Formula & Symmetry & Case & Method & Remark & Result & experiment \\
\hline
MnSe2 & Pa-3 & +3% biaxial strain in the (001) plane & HSE03 & not the ground state & total magnetic moment per atom 0.3 μB/atom & MnSe2 (P-3m1): saturation moment per atom 1.3 μB (monolayer, film, approximate, MBE-grown on GaSe-seeded GaAs) \\
WRe & Cmmm & +1% biaxial strain in the (100) plane & PBE & - & volume 16 Å^3/atom & - \\
NiPtFe2 & Cmmm & +3% biaxial strain in the (010) plane & EAM (force field) & - & energy difference ΔE with respect to the unstrained lattice 3.634 meV atom⁻¹; mean in-plane stress (negative in compression) 0.402 GPa & - \\
AlGa2BN4 & P3m1 & - & PET-OMAD-S (machine-learned potential) & - & elastic stiffness coefficient c44 97.15 GPa & - \\
W3MoS6Se2 & Cm & -1.6% uniaxial strain along [001] & rev-vdW-DF2 & - & calculated direct band gap 1.346 eV & - \\
SnNiLa2O6 & P21/c & +0.5% biaxial strain in the (001) plane & PBE & - & highest spin magnetic moment among all atomic sites 1.551 μB; energy difference ΔE with respect to the unstrained lattice 0.422 meV atom⁻¹; mean in-plane stress (negative in compression) 1.049 GPa & - \\
Ti3ZrN4 & Cmmm & +1% uniaxial strain along [100] & r2SCAN & - & maximum first-shell bond length around zirconium 2.248 angstrom; average transverse strain -0.235 % & - \\
ZrHfO4 & I41/a & - & PBE & doubtful: it includes the strain energy of another functional's geometry & formation energy per atom -3.6 eV/atom & - \\
Be2RbBO3F2 & R32 & - & SevenNet-l3i5 (machine-learned potential) & - & volume 13 Å^3/atom & volume 12.53 Å³/atom (293 K, diffraction) \\
Ga6NP2As3 & P3m1 & on the lattice of Al6NP2As3 & PBEsol & - & mean NN distance 2.289 angstrom; avg. 1NN shell distance (Ga site) 2.340 angstrom & - \\
GaB3P4 & P-43m & - & TPSS & - & orientationally averaged effective hole mass (harmonic average) 0.248 m_e & - \\
HfNbN2 & P-3m1 & - & SevenNet-0 (machine-learned potential) & - & B0 298 GPa & - \\